With PBEsol+DMFT, we obtain for Hf2Ti2Cr3N7 [R3m] (at 12 GPa) a calculated energy gap of 0.00 eV.

With DD-r²SCANH, we obtain for NS2 [P-1, no. 2] (at 4.5 GPa) a calculated energy gap of 2.16 eV.

With r2SCAN, we obtain for Hf2ZrO [Cc, no. 9] (-0.5% biaxial strain in the (001) plane) a calculated energy gap of 0.00 eV.

Calculations on Y2CuAl [P4/mmm, no. 123] with HSE12 yield a calculated energy gap of 0.00 eV.

Calculations on 2H delafossite CuAlO2 (+6.75% shear strain between [1-100] and [0001]) with GLLB-SC yield a calculated energy gap of 3.32 eV.

With BEEF-vdW, we obtain for Mg2In2S3Te2 [P-3m1] a calculated energy gap of 1.34 eV.

When unstrained CsAuBr3 (I4/mmm) is measured, the band gap is 1.6 eV (optical measurement). With HSE06@PBE, we obtain for tetragonal CsAuBr3 perovskite [I4/mmm, no. 139] (-1.6% biaxial strain in the (001) plane) a calculated energy gap of 0.86 eV.

With HSE06, we obtain for CoPtSe4 [C2/m, no. 12] a calculated energy gap of 0.00 eV.

With PBEsol+DMFT, we obtain for Co2Pt7 [Fmmm, no. 69] a calculated energy gap of 0.00 eV.

With r²SCANh, we obtain for Ca4NiSe6 [R-3c, no. 167] a calculated energy gap of 0.62 eV.

Calculations on cubic perovskite KNbO3 (+3% uniaxial strain along [001], other dimensions held) with DD-PBE0 yield a calculated energy gap of 2.60 eV.

With PBEsol+DMFT, we obtain for C12H10CuN12 [P-1, no. 2] (+1.5% biaxial strain in the (001) plane) a calculated energy gap of 2.15 eV.

Calculations on PdGa [Pm-3m, no. 221] with r2SCAN yield a calculated energy gap of 0.00 eV.

Calculations on Mg2La3Sn [Cmmm] (-1.2% uniaxial strain along [010]) with HSE06 yield a calculated energy gap of 0.00 eV.

With PBEsol, we obtain for BaLaNO [Pca21, no. 29] a calculated energy gap of 1.02 eV.

Experimentally, unstrained KBr (rock-salt, Fm-3m) has a band gap of 7.5 eV (approximate). Calculations on B1 KBr (+3% uniaxial strain along [111], other dimensions held) with GW (G0W0 from r²SCAN) yield a calculated energy gap of 7.27 eV.